First-principles data

crystal & space group & system & method & remark & result & measured \\
\hline
monoclinic Sr$_{2}$ZnPBi & P2$_{1}$/m, monoclinic & - & DFT-PBEsol & - & Debye temperature from elastic constants 203.2 K & - \\
Hf4CN3 & P-3m1 & (10-10) surface, 13.6 Å film & DFT-PBEsol & - & density of electronic states g(E) within roughly 0.2 eV on either side of the Fermi level 0.313 states/eV per atom & - \\
Mg4CuIn & C2/c & Li substituting for Mg (13-fold site), 1 in 16 & DFT (r2SCAN) & - & a 7.996 angstrom; lattice parameter b 12.54 angstrom; c lattice constant 5.214 angstrom; ⟨d⟩ from the doped site to its 13 NNs 3.147 angstrom; volume change per atom -0.468 % & - \\
BaMnAl3 & Pm-3m & - & hybrid DFT (HSE06) & - & volume per atom 21 Å³ per atom & - \\
Rh2Cu & P-3m1 & Co substituting for Cu, 1 in 9 & DFT (r2SCAN) & doubtful & total magnetic moment per cell 3.913 Bohr magnetons & - \\
zero-dimensional perovskite PbCs$_{4}$Br$_{6}$ & - & point defect Cu$_{\mathrm{Pb}}$, 1-in-4 replacement & r2SCANh & - & theoretical largest spacing between adjacent energy levels near the Fermi level 2.963 eV; theoretical gap between the highest occupied and lowest unoccupied levels 1.918 eV; total magnetic moment per cell 1 Bohr magnetons; largest atomic spin magnetic moment 0.554 Bohr magnetons & undoped PbCs4Br6 (R-3c): optical gap = 3.94 eV (single crystal, 295 K, optical absorption) \\
monoclinic Bi$_{2}$Sb$_{2}$Se$_{3}$Te$_{3}$ & C2/m, monoclinic & neutral point defect Bi$_{\mathrm{Se}}$ (6-fold site), vs. pure elements, 30 atoms/cell & r2SCAN+D3(BJ) & - & formation energy 1.7 eV & - \\
Hf2NbAl & Cmcm & neutral Hf interstitial, 32-atom cell, from the pure elements & hybrid DFT (HSE06) & doubtful: it includes the strain energy of another functional's geometry & formation energy 4.8 eV & - \\
tetragonal Hf$_{4}$CN(100) & I4$_{1}$md, tetragonal & 7.5-Å-thick slab & BEEF-vdW & doubtful: it includes the strain energy of another functional's geometry & surface energy 2.4 J/m2 & - \\
tetragonal GaZnMg$_{4}$ & P4/mmm, tetragonal & - & PET-OMat-S (machine-learned potential) & - & softest optical mode frequency at q = 0 (negative if unstable) 64.25 cm⁻¹ & - \\
rhombohedral Na2CaSnBr6 & R3, #146 & - & hybrid DFT (HSE06) & - & theoretical largest spacing between adjacent energy levels near the Fermi level 4.246 eV; theoretical gap between the highest occupied and lowest unoccupied levels 4.246 eV & - \\
triclinic Cu$_{2}$PdPt$_{8}$ & P$\bar{1}$, triclinic & neutral point defect B$_{\mathrm{i}}$, vs. pure elements, 33 atoms/cell & vdW-DF3-opt1 & doubtful: it includes the strain energy of another functional's geometry & formation energy -0.3 eV & - \\